Computed values

With r²SCAN, we obtain for AlFe8Nb3 in P3m1, no. 156 (remark: the magnetic order is undecided) a maximum local moment m_max of 2.53 μB, a μ_0M_s of 1.174 T, an absolute DOS spin polarization at EF of 29 % and a FM stabilisation energy against the most favourable competing order of 2 meV per magnetic atom.
Experiment gives MnLaSi2 (Cmcm) an ordered moment of 2.07 μB (for Mn, 2 K, neutron powder diffraction) and a net moment of 0.45 μB/atom (extrapolated to infinite field, at 4.2 K, by magnetic measurements, on a polycrystal). Calculations on MnLaSi2 in Cmcm, no. 63 with r²SCAN yield a maximum local moment m_max of 3.50 μB, a μ_0M_s of 0.00 T, an absolute DOS spin polarization at EF of 0.00 % and a FM stabilisation energy against the most favourable competing order of -81 meV per magnetic atom.
With r²SCAN, we obtain for TiZnGd2O6 in P21/c, no. 14 a maximum local moment m_max of 6.85 μB, a μ_0M_s of 0.00 T and a FM stabilisation energy against the most favourable competing order of -2 meV per magnetic atom.
With r²SCAN, we obtain for Ni7Co4Fe in P-1, no. 2 a maximum local moment m_max of 3.06 μB, a μ_0M_s of 1.39 T, an absolute DOS spin polarization at EF of 66 % and a FM stabilisation energy against the most favourable competing order of 78 meV per magnetic atom.